DFT results

formula	space group	method	average volume per atom [Å3/atom]	measured
tetragonal intermetallic ThPa9	P4/nmm	DFT (PBEsol)	24.1	-
cubic potassium copper oxide K3CuO	Pm-3m	r²SCAN+rVV10	28.5	-
trigonal nickel bismuth arsenide Ni3Bi2As2	P-3m1	DFT (r2SCAN)	18.9	-
LaTiNb8	P4/nmm	DFT (PBE)	19.7	-
orthorhombic intermetallic NbSn3	Cmce	r²SCAN+rVV10	25.7	-
tetragonal intermetallic RhInSn	I4/mmm	DFT (r2SCAN)	21.1	-
tetragonal Li4(SO4)S	P-42m	DFT-LDA	12.2	-
spinel Er2CdS4	-	DFT (r2SCAN)	24.7	volume 24.42 Å³/atom (diffraction)
cubic strontium lanthanum oxide SrLa2O4	Fd-3m	DFT (r2SCAN)	19.6	-
tetragonal cadmium thorium vanadium oxide CdThV2O8	I-4m2	r²SCAN+rVV10	13.8	-
BaUO4	I41/a	r²SCAN+rVV10	15.3	-
orthorhombic intermetallic Ba3MgAl8	Pmm2	DFT (r2SCAN)	25.9	-